DFT results

Compound, Space group, expt., Theory, Result
CrAcO4F, #12, -, r2SCAN shifted to the HSE06 gap, refractive index at 589 nm for light polarized along b 1.85; refractive index at 589 nm nearly normal to the bc plane 1.93; index of refraction at 589 nm for light polarized 7° from the c-axis 1.95
SnY2N, #194, -, DFT (r2SCAN), modulus of the nitrogen nuclear quadrupole coupling e²Qq/h 0.097 MHz; highest-frequency N NQR line 0.073 MHz
La5As2O10Br, #12, -, DFT (r2SCAN), me* 1.10 m_e
NiGeSbO6, #163, -, r2SCAN+U, nearest-neighbour Ge–O distance 1.90 Å; nearest-neighbour Sb–O distance 1.99 Å; nearest-neighbour Ni–O distance 2.09 Å
Y2Ir3Ga, R-3m, -, DFT (r2SCAN), calculated Eg 0.00 eV
lanthanum, #166, La (Fm-3m): volume = 37.13 Å³/atom (diffraction), DFT (r2SCAN), V/N 37.5 Å³/atom
YPd2Au8, C2/m, -, DFT (r2SCAN), N(EF) 0.37 per eV per atom
Ni3RhIr, P-1, -, DFT (r2SCAN), occupation n_3d per Ni atom 8.7; occupied Ni 3d band center relative to the Fermi level -2.25 eV; occupation n_4d per Rh atom 8.3; occupied Rh 4d band center relative to the Fermi level -3.18 eV; occupation n_5d per Ir atom 8.0; occupied Ir 5d band center relative to the Fermi level -3.57 eV
ZnNiCaSi2, #119, -, DFT (r2SCAN), mean atoms-in-molecules (AIM) charge on Ca 1.37 e; mean atoms-in-molecules (AIM) charge on Ni -0.41 e; mean atoms-in-molecules (AIM) charge on Zn 0.03 e; mean atoms-in-molecules (AIM) charge on Si -0.49 e
Rb3SbO3Se, #161, -, r2SCAN+rVV10, mean atoms-in-molecules (AIM) charge on Rb 0.84 e; mean atoms-in-molecules (AIM) charge on Sb 2.38 e; mean atoms-in-molecules (AIM) charge on O -1.30 e; mean atoms-in-molecules (AIM) charge on Se -0.98 e
AuSbS3, P21/c, -, hybrid DFT (HSE06), calculated minimum direct band gap 1.50 eV; bandgap calculated with spin–orbit coupling (SOC) 1.48 eV; calculated lowest direct bandgap including spin-orbit interaction 1.53 eV
Co2Si-type diiron phosphide, -, -, DFT (r2SCAN), N(EF) 0.23 per eV per atom
ZnCoMn2, #99, -, DFT (r2SCAN), net spin moment 0.25 μ_B/atom
ordered inverse spinel magnesium orthotitanate, -, -, r2SCAN shifted to the HSE06 gap, "energy at which direct absorption first reaches 1 per micrometre 5.36 eV; calculated absorption threshold measured from the band-gap energy 0.12 eV; energy at which direct absorption first reaches 10 per micrometre 5.48 eV; direct absorption coefficient at 589 nm 0.00 per μm; ideal solar cell efficiency η (thickness L = 0.5 μm, direct absorption) 0.0 %"
InAgPdMg, #216, -, DFT (r2SCAN), absorptive part of the interband relative permittivity at 3 eV 13; absorptive part of the interband relative permittivity at 5 eV 3.6
SnBiS2Cl, #12, -, r2SCAN+rVV10, calculated minimum direct band gap 1.02 eV; bandgap calculated with spin–orbit coupling (SOC) 0.31 eV